According to DFT-PBEsol, Cu_Pt in platinum dialuminide (PtAl2) (I4/mmm, #139) (doped at 1 in 8, biaxially strained by +1% in the (001) plane) has an energy of substitution of 2.1 eV.
According to DFT-r2SCAN, CsCl-type IrY has a unit-cell parameter a of 3.417 Å, a volumetric mass density of 11.70 g cm⁻³, a mean nearest-neighbor separation of 2.960 Å and a smallest interatomic separation of 2.960 Å. In experiments on IrY (Pm-3m), a = 3.4 Å (diffraction).
At the DFT-PBEsol level, Fe substituting for Ni in NiCuZn2 (Pmmm) (under -2.4% of biaxial strain in the (010) plane ({001} on the underlying tetragonal axes), 1 in 8) (remark: doubtful: it includes the strain energy of another functional's geometry) shows an energy of substitution of 0.9 eV.
According to DFT-PBE, a (11-20)-oriented HgSeTeZn surface (R3m, #160) (film thickness 6.6 Å) has an E_surf of 0.1 J/m².
According to DFT-PBE, a (100)-oriented GeO4Si surface (C2, #5) (film thickness 4.2 Å) has an EA of 4.0 eV.
At the rSCAN level, the (11-20) surface of In2CS (R3m) (7.6 Å film) shows an ionization potential (IP) of 5.1 eV.
According to RPBE, Ge2N4Sn (I-42d, #122) has an average electron effective mass of 0.14 m0.
According to DFT-r2SCAN, Ti substituting for Zr in HfZrO4 (Pc) (1 in 4) has an energy of substitution of 1.7 eV.
At the DFT-PBE level, a (0001)-oriented hexagonal gadolinium(III) oxide surface (film thickness 17.9 Å) shows a mean nearest-neighbor separation of 2.326 Å, a slab thickness between the outermost nuclei of 16.20 Å and a smallest interatomic separation of 2.252 Å.
At the DFT-PBEsol level, ilmenite-type LN (R-3, #148) shows an enthalpy of formation of -2.6 eV/atom. Experiment gives LiNbO3 (R3c) a formation enthalpy of -1338 kJ/mol.
At the PET-OMat-S+D3(BJ) (machine-learned potential) level, S_I in caesium dichloroiodide (CsICl2) (R-3m, #166) (site fraction 1/8) shows an energy of substitution of 1.9 eV.
According to DFT-PBE, Co3FeNi3Pd5 (P31m, #157) has a net spin moment of 1.0 Bohr magnetons per atom.
According to DFT-PBEsol, v_Hf[0] in anatase hafnium dioxide (I4_1/amd, #141) (30-atom simulation cell, Hf-rich chemical potentials) has a formation energy of 18.4 eV.
According to r²SCAN+rVV10, a sheet of Bi2GeTe4 (R-3m, #166) (1-layer slab) has an ionization potential (IP) of 5.4 eV.
At the DFT (LDA) level, a (100)-oriented KLaO6Ti2 surface (I-42m, #121) (film thickness 8.3 Å) (remark: doubtful: it includes the strain energy of another functional's geometry) shows an E_surf of 1.2 J/m².
According to DFT-r2SCAN, Al4As5In2P (Pm, #6) has an enthalpy of formation of -0.5 eV/atom.
At the DFT-PBEsol level, Al_Si (next to 2 Ge and 6 Pt) in GePt2Si (Pm, #6) (12.5% Al substitution) shows a unit-cell parameter a of 5.665 Å, a cell length b of 7.286 Å, a length of lattice vector c of 6.032 Å, a ⟨d⟩ from the doped site to its 8 NNs of 2.671 Å and a volume change per atom of 0.117 %.
According to DFT (LDA), As_Ge (next to 1 Si and 3 Sn) in GeSi2Sn (P3m1, #156) (site fraction 1/8) has an energy of substitution of 0.1 eV.
At the DFT (LDA) level, a sheet of chromium oxide bromide (CrOBr) (Pmmn, #59) (1-layer slab) shows a largest local spin magnetic moment μ_spin of 3.034 μB.
According to AM05, P substituting for S in O3-type NaCrS2 (R-3m) (1 in 14) (remark: doubtful: it includes the strain energy of another functional's geometry) has an energy of substitution of 2.2 eV.
According to PBE+D3(BJ), As substituting for Te (site 2 of 4) in Sb2SeTe2 (P1) (1 in 12) has an energy of substitution of 0.6 eV.
At the MEAM (force field) level, the (110) surface of L10 PtFe (P4/mmm) (5.7 Å film) shows an E_surf of 2.8 J/m².
According to DFT-PBEsol, Se_P in AlAsInP (Pmm2, #25) (site fraction 1/8) has an energy of substitution of 0.5 eV.
According to DFT-PBE, a (100)-oriented La4N2Se3 surface (Pnnm, #58) (film thickness 10.8 Å) has an E_surf of 0.8 J/m².